First-principles data

Calculations on a tin atom occupying an indium lattice site (Sn_In) in rhombohedral GaAlInYO6 (R3) (substitution level 1/4) with PBE yield a highest spin magnetic moment among all atomic sites of 0.559 μ_B.
Calculations on a neutral lattice vacancy (V_C) (site 2 of 2) in rhombohedral C (R-3m) (36-atom supercell) with rev-vdW-DF2 (remark: doubtful: the cells may differ in a second way, such as a distortion that only some of them made, so their differences needn't come from the stated change) yield a maximum host-atom displacement Δr_max of 0.167 Å.
Calculations on the (010) face of pyrite-type PdSe2 (6.3-Å-thick slab) with LDA yield a mean nearest-neighbour distance of 2.452 Å, a film thickness measured between the outermost atomic centers of 4.590 Å and a minimum distance between any two atoms of 2.432 Å.
With PBE, we obtain for hexagonal Mg4KAsO3 (P-6m2) a hole conductivity effective mass (directional harmonic mean) of 0.818 m_e.
Calculations on the neutral nitrogen vacancy (V_N) (next to 6 Ti) in cubic ordered Zr0.25Ti0.75N (Pm-3m) (32-atom supercell) with r2SCAN yield an electronic density of states near the Fermi level (within about 0.4 eV) of 0.410 states/eV per atom.
With MACE-MPA-0+D3(BJ) (machine-learned potential), we obtain for the neutral lithium vacancy (V_Li) (site 2 of 2) in rhombohedral ordered LiTa0.5Nb0.5O3 (R3) (vs. pure elements, 40 atoms/cell) a defect formation energy of 4.44 eV.
Calculations on a magnesium atom occupying a lanthanum lattice site (Mg_La) in rhombohedral LaBa2SbO6 (R-3) (substitution level 1/4) with PBEsol (remark: doubtful) yield a total magnetic moment per cell of 0.081 μ_B and a highest spin magnetic moment among all atomic sites of 0.072 μ_B.
Calculations on Mo substituting for W (next to 1 Ge and 9 Si) in W3GeSi5 (Fmm2) (1 in 9) with r2SCAN yield a ΔE_sub of -0.51 eV.
Measurements on GaSb (F-43m) find a bulk modulus of 57 GPa. Calculations on zinc-blende GaSb (F-43m) with PET-MAD-S 1.6 (machine-learned potential) yield a bulk modulus of 49 GPa.
Calculations on Mo substituting for Fe (site 1 of 2) in Fe2CoNiB4 (Pm) (1 in 8) with MACE-MPA-0 (machine-learned potential) yield a ΔE_sub of 0.63 eV.
Calculations on a lead atom occupying an indium lattice site (Pb_In) (site 2 of 2) in monoclinic ordered In0.4Ga0.6As (Cm) (substitution level 1/6) with revPBE yield a calculated HOMO-LUMO gap of 0.000 eV.
Calculations on the (010) face of monoclinic ordered YGa0.5Al0.5N2 (Cm) (8.7-Å-thick slab) with HSE06@PBE yield a calculated direct band gap of 2.494 eV.
Calculations on the (100) surface of Hf4N3 (I4/mmm) (9.1 Å film) with PBE yield a calculated energy gap of 0.00 eV.
Calculations on a (11-20)-oriented film of ordered Mg0.2Zn0.8S (roughly 8 angstroms thick, using the ordered phase's crystallographic axes, outermost sulfur atoms replaced by oxygen) with revPBE yield an E_vac − E_VBM of 5.43 eV.
With LAK, we obtain for the neutral tungsten vacancy (V_W) (next to 8 W) in tetragonal intermetallic Nb2W3 (I4/mmm) (25-atom supercell) an electronic density of states near the Fermi level (within about 0.4 eV) of 0.697 states/eV per atom.
With PBEsol, we obtain for an indium atom occupying a tin lattice site (In_Sn) in a sheet of zirconium tin selenide (ZrSnSe4) (substitution level 1/6) a cell length a of 3.738 Å, a lattice parameter b of 6.619 Å, a thickness between the outermost atoms of 3.338 Å, an average distance from the dopant site to its 6 nearest neighbors of 2.767 Å and a per-atom area change ΔA/A_0 of -0.365 %.
With PBEsol, we obtain for a neutral Cr vacancy in MoCrC2 (P-3m1) (36-atom cell) an electronic density of states near the Fermi level (within about 0.4 eV) of 0.525 states/eV per atom.
Calculations on a (001)-oriented film of manganese oxide (MnO) (around 11 Å in thickness) with PBEsol (remark: not the ground state) yield a vacuum work function of 3.08 eV.
With SevenNet-l3i5 (machine-learned potential), we obtain for the neutral silicon vacancy (V_Si) in orthorhombic calcium magnesium silicide (CaMgSi) (Pnma) (vs. pure elements, 24 atoms/cell) a defect formation energy of 1.58 eV.
Calculations on the neutral ruthenium vacancy (V_Ru) (site 1 of 3) in orthorhombic tungsten ruthenium oxide (WRu3O8) (Pmmm) (24-atom supercell) with r2SCAN yield a mean radial shift ⟨Δr⟩ of the defect's first neighbours (negative if inward) of 0.226 Å and a maximum host-atom displacement Δr_max of 0.280 Å.
With PBEsol, we obtain for Bi substituting for Se (site 2 of 2) in SnGe4Se2Te3 (Cm) (1 in 6) (remark: doubtful) a ΔE_sub of 1.18 eV.
With HSE06, we obtain for a freestanding sheet of monoclinic ordered Hf0.5Ti0.5S2 (P2/m) (1 ML) a calculated energy gap of 1.12 eV.
Calculations on monoclinic Si3CGe2 (Cm) with r2SCAN yield a cell length a of 13.63 Å, a lattice parameter b of 3.602 Å and a lattice constant c of 8.609 Å.
Calculations on the neutral manganese vacancy (V_Mn) (next to 8 Mn) in cubic manganese silicide (Mn3Si) (Fm-3m) (32-atom supercell) with r2SCAN yield an electronic density of states near the Fermi level (within about 0.4 eV) of 0.825 states/eV per atom, a DOS spin polarization near E_F of 25.47 %, a total magnetic moment per cell of 53.59 μ_B and a highest spin magnetic moment among all atomic sites of 2.940 μ_B.